DFT results

When rhombohedral BaPd2Ga (space group R-3m, rhombohedral) ((0001) in-plane biaxial strain of -1.5%, no out-of-plane cell relaxation) is calculated with r2SCAN meta-GGA (remark: doubtful), the shortest Ba nearest-neighbour distance is 3.332 angstrom.

We ran HSE06 hybrid DFT on Ba2SrSn2O7 (space group I4/mmm) and found that its computed bandgap energy is 3.77 eV.

We ran DFT (PBEsol) on monoclinic Li2YScTe4 (space group P2/m, monoclinic) and found that its hole eff. mass (directional harmonic avg.) is 0.298 m_e, its Hill shear modulus is 23.59 GPa, its aggregate Young's modulus Y (VRH) is 58.68 GPa, its isotropic Poisson ratio (VRH) is 0.243 and its aggregate compressional wave velocity VP is 3.655 km s⁻¹.

When tetragonal Pd5Ag2Te (space group I4mm, tetragonal) is calculated with SevenNet-0 (machine-learned potential), the bulk modulus B0 is 112 GPa.

We ran TM on monoclinic CrSbBi (space group C2/m, monoclinic) and found that its N(E) within ~0.2 eV of EF is 0.654 states/eV per atom.

When orthorhombic GeClI (space group Pnma, orthorhombic) (lattice parameters set to SnClI values) is calculated with optB88-vdW, the average electron effective mass is 0.44 m_e.

We ran PET-OMat-S (machine-learned potential) on rhombohedral Pt2Cu2Ga (space group R-3m, rhombohedral) and found that its elastic stiffness coefficient c44 is 28.47 GPa, its isotropic Poisson ratio (VRH) is 0.359, its aggregate compressional wave velocity VP is 3.942 km s⁻¹, its transverse acoustic velocity vT in polycrystalline form is 1.850 km s⁻¹ and its ΘD (elastic) is 255.8 K.

When tetragonal Cd2InVAs4 (space group I-4, tetragonal) (biaxial ε∥ = -0.75%, (001) plane) is calculated with DFT (PBEsol), the N(E) within ~0.2 eV of EF is 0.185 states/eV per atom, the energy relative to the unstrained structure is 0.466 meV per atom and the mean in-plane normal stress in the tension-positive convention is -0.377 GPa.

We ran PET-OMat-S (machine-learned potential) on monoclinic Si4Ge7C5 (space group Pm, monoclinic) and found that its volume is 16.2 Å³ per atom.

We ran r2SCAN+D3(BJ) on tetragonal CBr4 (space group I-42m, tetragonal) and found that its computed bandgap energy is 2.88 eV.

When InTaNi2 (space group P4/mmm) is calculated with r2SCAN+rVV10, the N(E) within ~0.2 eV of EF is 0.521 states/eV per atom and the Fermi velocity averaged over the Fermi surface is 4.153 10⁵ m/s.

When SrCrF6 (space group Fm-3m) is calculated with SCAN+rVV10, the N(E) within ~0.2 eV of EF is 0.971 states/eV per atom, the spin polarization near the Fermi level is 100 % and the largest atomic spin magnetic moment is 1.983 μ_B.

When monoclinic C20H12F2N4O4 (space group Cc, monoclinic) is calculated with rVV10 (remark: without LO-TO splitting), the highest Γ-point phonon frequency is 3180 1/cm.

When monoclinic AlCu5 (space group P2/m, monoclinic) is calculated with TM, the computed bandgap energy is 0.00 eV.

We ran N12 on orthorhombic Zr2ZnN (space group Cmcm, orthorhombic) and found that its E_form is -1.02 eV atom⁻¹.

When monoclinic CuBS2 (space group P2_1, monoclinic) (-0.75% axial strain in the [001] direction) is calculated with r2SCAN meta-GGA, the average electron effective mass is 0.81 m_e.

When K2S3 (space group Cmc21) (+0.8% uniaxial strain along [100]) is calculated with DFT (PBEsol), the energy relative to the unstrained structure is 0.137 meV per atom and the uniaxial normal stress (compression negative) is 0.249 GPa.

Measurements on La5Pb4 (Pnma) find a formation enthalpy of -621.3 kJ/mol (300 K, direct isoperibol calorimetry). We ran r2SCAN meta-GGA on monoclinic La5Pb4 (space group C2/m, monoclinic) and found that its E_form is -0.76 eV atom⁻¹.

When Cu3Ga2Sb (space group P4/mmm) is calculated with DFT-LDA, the E_form is 0.15 eV atom⁻¹.

We ran DFT (PBEsol) on Pu2Rh2In (space group P4/mbm) and found that its transverse acoustic velocity vT in polycrystalline form is 1.494 km s⁻¹ and its ΘD (elastic) is 184.6 K.

Experiment gives TiO2 (I41/amd) a smallest direct gap of 3.98 eV (anatase, experiment quoted from earlier work). When anatase (TiO2) is calculated with DFT-LDA, the computed min. direct gap is 2.354 eV.

When BaFePtP2 (space group F222) (-1.5% uniaxial strain along [110]) is calculated with DFT (PBEsol), the volume is 18.9 Å³ per atom.

We ran mTASK on orthorhombic BaSr3SeTe3 (space group Amm2, orthorhombic) (biaxial ε∥ = -1%, (010) plane) and found that its hole eff. mass (directional harmonic avg.) is 0.560 m_e.

We ran SOGGA on hexagonal TiNb2AlC2 (space group P6_3/mmc, hexagonal) and found that its computed bandgap energy is 0.00 eV.